Computed values

PBE predicts that orthorhombic GeZr3O8 in Pmmm, #47 (on the lattice of HfZr3O8) has a calculated electronic band gap of 1.0 eV.
rSCAN predicts that cubic K2SeBr6 in Fm-3m, #225 (-1% uniaxial strain along [110]) has a calculated electronic band gap of 1.8 eV.
PBE gives tetragonal ordered Ge0.25Si0.75O2 in P-4, #81 a calculated electronic band gap of 5.2 eV.
r²SCAN+D3(BJ) predicts that hexagonal NaRb5Se3 in P-62m, #189 has a calculated electronic band gap of 1.5 eV.
Experimentally, unstrained Ga2HgS4 (I-4) has a band gap of 2.84 eV (single crystal, photoelectric measurements). HSE06@PBE gives defect chalcopyrite Ga2HgS4 (+1.5% biaxial strain in the (001) plane, other dimensions held) a calculated electronic band gap of 2.6 eV.
HSE06@PBE gives tetragonal Y2MgO4 in I4/mmm, #139 (at 2 GPa) a calculated electronic band gap of 4.8 eV.
PBEsol predicts that trigonal Al2GaIn3N6 in P3m1, #156 (+2.4% biaxial strain in the (11-20) plane, other dimensions held) has a calculated electronic band gap of 0.3 eV.
PBE gives Cr3Ru3P2 in Pm a calculated electronic band gap of 0.0 eV.
MS2 gives orthorhombic NbScB2 in Pmc2_1, #26 a calculated electronic band gap of 0.0 eV.
PBE+D3(BJ) predicts that tetragonal ordered Ca3Sn0.5Ge0.5O in P4/mmm, #123 has a calculated electronic band gap of 0.0 eV.
Experimentally, unstrained ZnMnTe2 (alloy, F-43m) has an optical gap of 2.0 eV (UV-vis-NIR absorption edge). PBEsol predicts that rhombohedral ZnMnTe2 in R3m, #160 (on the lattice of CoZnTe2) has a calculated electronic band gap of 0.0 eV.
Experimentally, Fe2As (P4/nmm) has a band gap of 0 eV (metallic, no gap). PBE gives tetragonal Fe2As in P4/nmm, #129 (spins ferromagnetic) a calculated electronic band gap of 0.0 eV.
Experimentally, SiSe2 (phase not stated) has a band gap of 2.4 eV. GLLB-SC gives orthorhombic SiSe2 in Ibam a calculated electronic band gap of 2.9 eV.
HSEsol gives an isolated sheet of ordered Sn0.5Ge0.5S (on the lattice of SnGeSe2) a calculated electronic band gap of 2.3 eV.
LDA gives an isolated sheet of ordered In0.5Ga0.5Se a calculated electronic band gap of 1.5 eV.
When Pb0.5Sr0.5TiO3 (alloy) is measured, the optical gap is 3.55 eV (film). PBEsol predicts that tetragonal Ti2PbSrO6 in I4mm, #107 has a calculated electronic band gap of 2.0 eV.
SCAN predicts that Re3Mn3In2C2 in P-4m2 (-1.5% biaxial strain in the (001) plane) (remark: not the ground state) has a calculated electronic band gap of 0.0 eV.
PBE gives orthorhombic ordered PdIn0.5Al1.5 in Fmm2, #42 (-1% biaxial strain in the (100) plane) a calculated electronic band gap of 0.0 eV.
PBE0 gives orthorhombic GeHfO4 in Cmmm, #65 a calculated electronic band gap of 3.9 eV.
PBEsol+D3(BJ) gives monoclinic Sn4CuAu3 in C2/m, #12 a calculated electronic band gap of 0.0 eV.
PBEsol gives orthorhombic ordered Sn0.25Ge0.25Si0.5O2 in Pmmm, #47 (+1.6% uniaxial strain along [010]) a calculated electronic band gap of 2.2 eV.
PBEsol gives Ti2N2O in Cmc21 a calculated electronic band gap of 2.1 eV.
PBE+D3(BJ) gives Cu6P3As in R-3m a calculated electronic band gap of 0.0 eV.
PBE+D3(BJ) gives monoclinic Al2Ga6NP7 in Pm, #6 (-0.8% biaxial strain in the (100) plane) a calculated electronic band gap of 0.7 eV.
PBE gives monoclinic ordered Zr0.5Ti0.5Si0.5Ge0.5 in Pm, #6 (-0.8% uniaxial strain along [010]) a calculated electronic band gap of 0.0 eV.
Experiment gives W0.5Mo0.5S2 (alloy, P63/mmc) a band gap of 1.4 eV (photoluminescence at ambient conditions). rVV10 predicts that hexagonal ordered W0.5Mo0.5S2 in P-6m2, #187 has a calculated electronic band gap of 0.8 eV.
LDA predicts that tetragonal ordered Sc0.6In0.4N in I4/mmm, #139 (+2.25% uniaxial strain along [001]) has a calculated electronic band gap of 0.4 eV.
PBE gives tetragonal LaLiTe2O8 in I-4, #82 a calculated electronic band gap of 2.2 eV.
r2SCAN gives rhombohedral GaBSb2 in R3m, #160 (at 3 GPa) a calculated electronic band gap of 0.0 eV.
GW (G0W0@LDA) gives trigonal ordered Ge0.25Si0.75 in P3m1, #156 (at 0.5 GPa) a calculated electronic band gap of 0.8 eV.
LDA (VWN) gives tetragonal Ta2HfC3 in I4/mmm, #139 (+1.6% uniaxial strain along [100]) a calculated electronic band gap of 0.0 eV.
revTPSS predicts that a sheet of YCl3 has a calculated electronic band gap of 5.3 eV.